| Formula | Space group | System | Functional | Remark | Result | observed |
|---|---|---|---|---|---|---|
| Se5S | P1 | +2% uniaxial strain along [001], other dimensions held | DFT-LDA | - | direction-averaged hole mass mh (harmonic mean) 0.223 m_0; ΔE vs. the undeformed cell 2.945 meV atom⁻¹; tension-positive uniaxial stress 2.007 GPa | - |
| orthorhombic hafnium titanium oxide (HfTi3O8) | C222, orthorhombic | biaxial ε∥ = -3%, (001) plane | GLLB-SC | - | calculated lowest direct band-gap energy E_dir 4.332 eV | - |
| cubic Na3SbSe4 | - | biaxial ε∥ = +1.2%, (001) plane | hybrid DFT (HSE06) | - | calculated band gap Eg 1.88 eV | - |
| wurtzite ZnO | - | - | DFT (PBEsol) | - | average volume per atom 11.8 A^3/atom | volume = 11.90 Å³/atom (293 K, diffraction) |
| orthorhombic Ga3PAs2 | Imm2, orthorhombic | - | DFT (PBE) | - | average volume per atom 22.7 A^3/atom | - |
| TaNbC2 | R-3m | +3% biaxial strain in the (0001) plane, other dimensions held | PET-MAD-S 1.6 (machine-learned potential) | - | lowest zone-center optical phonon frequency (negative if imaginary) 75.49 cm-1 | - |
| orthorhombic strontium magnesium oxide (SrMgO2) | Pnma, orthorhombic | - | DFT (PBEsol) | doubtful: this method may have relaxed the cell to another structure than the given one | direction-averaged hole mass mh (harmonic mean) 0.985 m_0 | - |
| rhombohedral BaTiO3 | - | - | revPBE | - | calculated band gap Eg 2.39 eV | BaTiO3 (perovskite, P4mm): band gap = 3.22 eV |
| trigonal indium gallium aluminum phosphide (InGaAlP3) | P3m1, trigonal | biaxial ε∥ = -2%, (0001) plane | DFT (PBEsol) | - | unit cell dimension a 3.873 angstrom; lattice constant c 9.831 angstrom; density 3.959 g/cm³; mean distance to the closest neighbouring atom 2.374 angstrom; shortest bond length from Ga to its first coordination sphere 2.359 angstrom; longest Ga–neighbour distance in the first coordination sphere 2.368 angstrom | - |
| orthorhombic intermetallic VNiZn | Imm2, orthorhombic | - | DFT (PBE) | - | average volume per atom 12.5 A^3/atom | - |
| hexagonal CdSiO2 | P-6m2, hexagonal | - | DFT (PBEsol) | - | electronic density of states near the Fermi level (within about 0.2 eV) 0.055 states/eV per atom | - |
| hexagonal ScI3O9 | P63, hexagonal | - | DFT (PBEsol) | - | C13 22.87 GPa; C33 29.45 GPa; C44 20.73 GPa; Poisson's ratio (Voigt–Reuss–Hill average) 0.261; longitudinal wave speed cL in a polycrystal 3.398 km s⁻¹; shear sound speed (polycrystalline) 1.932 km s⁻¹ | - |